Formula & Space group & System & Functional & Remark & Result & lab value \\
\hline
PbGe$_{2}$Te$_{3}$ & Cm, monoclinic & -1% biaxial strain parallel to (001) & HSE & - & calculated smallest valence-to-conduction band gap at the same k-point 1.236 eV & - \\
L12 MnNi$_{3}$ & Pm$\bar{3}$m, cubic & - & HSE & - & lowest ω$_{opt}$(Γ) (< 0 if imaginary) 207.1 cm⁻¹ & - \\
InBN$_{2}$ & I$\bar{4}$2d, tetragonal & - & r²SCAN & - & V/N 9.6 A^3/atom & - \\
thortveitite (Sc$_{2}$Si$_{2}$O$_{7}$) & C2/m, monoclinic & (100)-plane biaxial strain: +3%, cell clamped out of plane & HSE & - & calculated smallest valence-to-conduction band gap at the same k-point 6.121 eV; ΔE vs. the undeformed cell 23.64 meV per atom; half-trace of the in-plane stress tensor (compression negative) 10.43 GPa & - \\
K$_{2}$MnCl$_{4}$Br$_{2}$ & I4/mmm, tetragonal & - & HSE & without LO-TO splitting & ω$_{max}$(Γ) 358 cm⁻¹ & - \\
C40 CrSi2 & P6222 & +4.5% uniaxial strain along [11-20] & MACE-MPA-0 (machine-learned potential) & without LO-TO splitting & ω$_{max}$(Γ) 421 cm⁻¹ & unstrained CrSi2 (P6422): highest zone-centre phonon = 456 cm⁻¹ (single crystal, 295 K, circularly polarised Raman) \\
C54 TiSi$_{2}$ & Fddd, orthorhombic & - & HSEsol & - & V/N 13.6 A^3/atom & volume = 14.14 Å³/atom (diffraction) \\
ScSbNi$_{2}$O$_{6}$ & R3, rhombohedral & -0.5% biaxial strain parallel to (11$\bar{2}$0) & r2SCAN+rVV10 & not the ground state & total magnetic moment per atom 0.40 Bohr magnetons per atom & - \\
BaZrAsPO8 & Cm & -1.6% biaxial strain in the (001) plane & r²SCAN & - & lowest ω$_{opt}$(Γ) (< 0 if imaginary) -36.71 cm⁻¹; ε$_{∞}$ (isotropic average) 3.018; isotropically averaged refractive index n(λ → ∞) 1.737 & - \\
rutile RuO$_{2}$ & - & - & HISS & without LO-TO splitting & ω$_{max}$(Γ) 798 cm⁻¹ & highest zone-centre phonon = 716 cm⁻¹ (rutile, single crystal, B2g, highest of Raman-active modes only, Raman scattering) \\
Sn$_{3}$Te$_{2}$I$_{2}$ & C2/m, monoclinic & - & HSE & - & theoretical density 5.259 g cm⁻³; mean nearest-neighbour (NN) spacing 3.042 Å; lattice constant a 14.92 Å; unit-cell edge length b 4.532 Å; unit-cell parameter c 8.208 Å; β (conventional cell) 100.2 deg & - \\
YLaAl$_{4}$ & F$\bar{4}$3m, cubic & in the unit cell of YScAl$_{4}$ & PBEsol+SOC & - & density of states within about 0.2 eV of the Fermi energy 0.647 states/eV per atom & - \\